Computed values

When rhombohedral Cd₃BeS₂Se₂ (R3m) is calculated with HSE06, the a is 4.069 angstrom, the c-axis length is 40.49 angstrom, the crystal density is 4.877 g/cm³ and the average nearest-neighbor distance ⟨d_NN⟩ is 2.418 angstrom.
We ran PBEsol on cubic ZnFe₃ (Fm3̄m) and found that its total magnetic moment per atom is 1.70 μB per atom.
We ran rev-vdW-DF2 on monoclinic PdHF₆ (C2/m) ((001) in-plane biaxial strain of +0.75%) and found that its strain-induced change in total energy is -0.381 meV atom⁻¹ and its half-trace of the in-plane stress tensor (compression negative) is 0.275 GPa.
We ran TPSS on SiSn (P63mc) and found that its volume per atom is 27.7 Å³ per atom.
When Cr2Br7Cl (Cm) is calculated with r²SCAN, the total magnetic moment per atom is 0.40 μB per atom.
When rock-salt NiO ((001) in-plane biaxial strain of +0.8%) is calculated with HSEsol (remark: not the ground state), the maximum local spin moment is 1.732 μ_B. When unstrained NiO (Fm-3m) is measured, the ordered moment is 1.93 μB (for Ni).
We ran PBEsol+D3 on trigonal Ga₇InSe₇S (P3m1) (at 1.5 GPa) and found that its reciprocal of the direction-averaged inverse hole effective mass is 0.217 m_0.
When hexagonal CuAu₂Y₃Mg₃ (P6̄2m) is calculated with PET-OMat-S (machine-learned potential), the volume per atom is 22.4 Å³ per atom.
We ran HSE06 on tetragonal TiNa₂FCl₄ (P4/mmm) and found that its total magnetic moment per atom is 0.12 μB per atom.
When rhombohedral HgCd₃S₂Se₂ (R3m) is calculated with HSE06, the calculated band gap is 1.14 eV.
When monoclinic ZnCd₂S₃ (Cc) is calculated with PET-OMat-S (machine-learned potential), the volume per atom is 24.0 Å³ per atom.
When rhombohedral Al₄Pt₂Mo (R3̄m) is calculated with r²SCAN, the bulk modulus is 171 GPa.
When orthorhombic Cu₂BaO₃ (Cmmm) is calculated with SevenNet-0 (machine-learned potential), the volume per atom is 15.5 Å³ per atom.
We ran HSE12s on HfPd (Pmma) (on the lattice of TiPd) and found that its electronic density of states near the Fermi level (within about 0.4 eV) is 0.559 states/eV per atom.
We ran HSE06 on thortveitite-type Lu₂Si₂O₇ (at 3 GPa) and found that its calculated band gap is 6.58 eV. When Lu2Si2O7 (C2/m) at ambient pressure is measured, the optical gap is 7.15 eV (10 K, exciton peak in synchrotron VUV luminescence excitation).
We ran PBEsol on D022 Pd₃Nb (at 4 GPa) and found that its volume per atom is 14.7 Å³ per atom. Experiment gives Pd3Nb (I4/mmm) at ambient pressure a volume of 15.01 Å³/atom (diffraction).
We ran RPA@r2SCAN on cubic SnS (Pm3̄m) and found that its E_form is -0.24 eV atom⁻¹. Experimentally, SnS (Pnma) has a formation enthalpy of -100 kJ/mol, or -0.518 eV/atom (298 K).
When orthorhombic Mo₄W₃ (Fmm2) is calculated with EAM (force field), the Voigt–Reuss–Hill shear modulus is 138.2 GPa, the Hill-averaged Young's modulus is 357.2 GPa, the polycrystalline Poisson's ratio ν (Hill average) is 0.292, the v_L (polycrystal) is 5.786 km/s, the speed of sound (shear waves, polycrystal) is 3.135 km/s and the θ_D from elastic constants is 415.2 K.
When rhombohedral Ti₄Cu₂Co (R3̄m) is calculated with EAM (force field) (remark: doubtful: it relaxed to a cell whose proportions differ from the given one's by over 8%), the elastic stiffness constant C44 is 36.77 GPa, the polycrystalline Poisson's ratio ν (Hill average) is 0.347, the v_L (polycrystal) is 5.112 km/s, the speed of sound (shear waves, polycrystal) is 2.472 km/s and the θ_D from elastic constants is 333.6 K.
When rhombohedral Ga₄Pd₂Sc (R3̄m) (-1% uniaxial strain parallel to [112̄0]) is calculated with r²SCAN, the volume per atom is 16.6 Å³ per atom.
When Cs4CdSc2Cl12 (R-3m) is calculated with HSE06, the calculated band gap is 5.02 eV.
When orthorhombic RuMnHf₄ (Pmmn) is calculated with r²SCAN, the E_form is -0.27 eV atom⁻¹.
We ran GLLB-SC on rhombohedral TlAgNa₂F₆ (R3) (at 2.5 GPa) and found that its calculated band gap is 3.73 eV.
We ran MS2 on cubic MoN (Pm3̄m) and found that its calculated band gap is 0.00 eV. As measured, MoN (P63mc) has a band gap of 0 eV (a metal, no gap).
When monoclinic Pd₄Co₄W (Cm) is calculated with PBEsol, the crystal density is 12.13 g/cm³, the average nearest-neighbor distance ⟨d_NN⟩ is 2.525 angstrom, the a is 11.30 angstrom, the lattice constant b is 3.613 angstrom, the c-axis length is 7.951 angstrom and the angle β between the conventional lattice vectors a and c is 134.5 deg.
We ran PET-MAD-S 1.6 (machine-learned potential) on In2AlBAs4 (Amm2) and found that its θ_D from elastic constants is 312.6 K.
When cubic CoIrHfSc (F4̄3m) ((110) in-plane biaxial strain of -1%) is calculated with MACE-MPA-0 (machine-learned potential), the strain-induced change in total energy is 2.585 meV atom⁻¹ and the half-trace of the in-plane stress tensor (compression negative) is -2.566 GPa.
When In4C3 (R-3m) is calculated with SevenNet-0 (machine-learned potential), the elastic stiffness constant C44 is 42.37 GPa, the polycrystalline Poisson's ratio ν (Hill average) is 0.332, the v_L (polycrystal) is 5.340 km/s, the speed of sound (shear waves, polycrystal) is 2.676 km/s and the θ_D from elastic constants is 349.9 K.
We ran MACE-MPA-0 (machine-learned potential) on Pb2Cd2HgSe5 (Cm) and found that its volume per atom is 34.0 Å³ per atom.
We ran MACE-MPA-0 (machine-learned potential) on Ti3Cu (Pm-3m) and found that its E_form is 0.02 eV atom⁻¹.
We ran rVV10 on tetragonal GaNi₂Fe (P4/mmm) (at 2.5 GPa) and found that its electronic density of states near the Fermi level (within about 0.2 eV) is 0.899 states/eV per atom, its ⟨v_F⟩ is 1.951 10⁵ m/s, its spin polarization near E_F is -76.06 %, its maximum local spin moment is 2.434 μ_B, its magneto-crystalline anisotropy energy per atom (positive values indicate an easy axis) is 0.063 meV atom⁻¹ and its MCA energy density (+ easy axis, − easy plane) is 0.858 MJ/m³.
We ran PBEsol on trigonal TiLiRbF₆ (P312) and found that its a is 5.245 angstrom, its c-axis length is 5.980 angstrom, its crystal density is 2.963 g/cm³ and its average nearest-neighbor distance ⟨d_NN⟩ is 1.996 angstrom.